Calculated properties

Crystal & Symmetry & Case & Functional & Remark & Result & lab value \\
\hline
C$_{4}$H$_{10}$N$_{4}$O$_{2}$ & P2$_{1}$/c & +1.8% shear strain between [010] and [001] & DFT-LDA & - & theoretical smallest direct gap 4.549 eV & - \\
Ag3AuHg2O8 & P-1 & +2% uniaxial strain along [100] & HSE06 hybrid DFT & - & volume 13.0 Å³/atom & - \\
Ti$_{3}$CrCN & Amm2 & spins 120° spiral & DFT (PBEsol) & - & net magnetic moment 0.00 μB/atom & - \\
Li$_{3}$NpS$_{4}$ & Fmmm & - & DFT (PBEsol) & - & lattice constant a 7.412 Å; lattice constant b 10.23 Å; lattice constant c 15.06 Å; density 4.491 g/cm³; mean distance to the nearest neighbour 2.538 Å & - \\
BaP & P$\bar{6}$m2 & - & DFT (PBEsol) & doubtful & mean electron effective mass 1.00 m_e & - \\
alpha-quartz SiO2 & P3221 & - & SevenNet-0 (machine-learned potential) & - & formation energy -2.84 eV/atom & formation enthalpy -217.5 kcal/mol (α-quartz, rotating-bomb calorimetry) \\
SnAg$_2$BeTe$_4$ & Ama2, #40 & - & DFT (PBEsol) & - & volume 29.6 Å³/atom & - \\
Ge3S2Te4 & P3m1 & +1% biaxial strain in the (0001) plane, other dimensions held & DFT-LDA & - & density of states within about 0.2 eV of the Fermi level 0.656 states/eV per atom & - \\
Mn5CuGe2 & Amm2 & -1% uniaxial strain along [010] & DFT (PBEsol) & - & volume 11.6 Å³/atom & - \\
Ni$_{3}$AuSn$_{2}$ & P3m1 & - & MACE-MPA-0 (machine-learned potential) & - & bulk modulus 105 GPa & - \\
vanadyl phosphate & P4/nmm & - & rev-vdW-DF2 & - & theoretical band gap 1.38 eV & - \\
Fe3Co4Si & I4/mmm & - & MS-PBEl & - & density of states within about 0.4 eV of the Fermi level 0.464 states/eV per atom; spin polarisation near the Fermi level -31.57 %; largest spin moment on one atom 3.008 μB & - \\
Cr$_{4}$MoN$_{3}$ & P6$_{3}$/mmc & - & r2SCAN meta-GGA & - & density of states within about 0.4 eV of the Fermi level 0.497 states/eV per atom; largest spin moment on one atom 2.661 μB & - \\
GaAl$_{3}$N$_{2}$Sb$_{2}$ & Pm & - & r2SCAN+rVV10 & - & formation energy -0.42 eV/atom & - \\
Li2SnBr6 & P-31m & - & MACE-MPA-0+D3(BJ) (machine-learned potential) & - & volume 26.8 Å³/atom & - \\
IrAgNi$_{2}$Al$_{4}$ & I4mm & - & DFT (PBEsol) & without LO-TO splitting & highest zone-center phonon frequency 341 cm-1 & - \\
Pb2ZrO2Se2 & I4/mmm & +3% uniaxial strain along [110] & r2SCAN meta-GGA & - & volume 20.8 Å³/atom & - \\
NbW$_{2}$MoS$_{8}$ & P3m1 & +2.4% uniaxial strain along [1-100] & N12 & - & density of states within about 0.4 eV of the Fermi level 0.202 states/eV per atom & - \\
Ca$_{2}$MnSbO$_{6}$ & C2/m & +1.2% shear strain between [001] and [010] & HSE06 hybrid DFT & not the ground state & mean distance to the nearest neighbour 1.995 Å; shortest distance from Sb to its first shell of neighbours 1.940 Å; longest distance from Sb to its first shell of neighbours 1.999 Å & - \\
InGaAl4As4P2 & No. 8 & - & DFT (PBEsol) & - & volume 22.8 Å³/atom & - \\
CoTi2Si2 & C2/m & - & PET-OMat-S (machine-learned potential) & - & shear modulus (Hill average) 88.70 GPa; Young's modulus (Hill average) 224.6 GPa; Poisson's ratio (Hill average) 0.266; longitudinal speed of sound in a polycrystal 7.442 km/s; transverse speed of sound in a polycrystal 4.202 km/s; elastic Debye temperature 578.2 K & - \\
B19 TiAu & Pmma & - & LDA (VWN) & - & density of states within about 0.2 eV of the Fermi level 1.216 states/eV per atom; mean Fermi velocity 2.584 10⁵ m/s; spin polarisation near the Fermi level 2.97 %; largest spin moment on one atom 0.363 μB & ordered moment 0.15 μB (orthorhombic Pmma, for Ti, neutron diffraction) \\
Co$_{5}$Au & Cmmm & - & MACE-MPA-0 (machine-learned potential) & - & bulk modulus 180 GPa & - \\
GeSe$_{3}$ & P2$_{1}$/m & - & rev-vdW-DF2 & - & volume 24.7 Å³/atom & - \\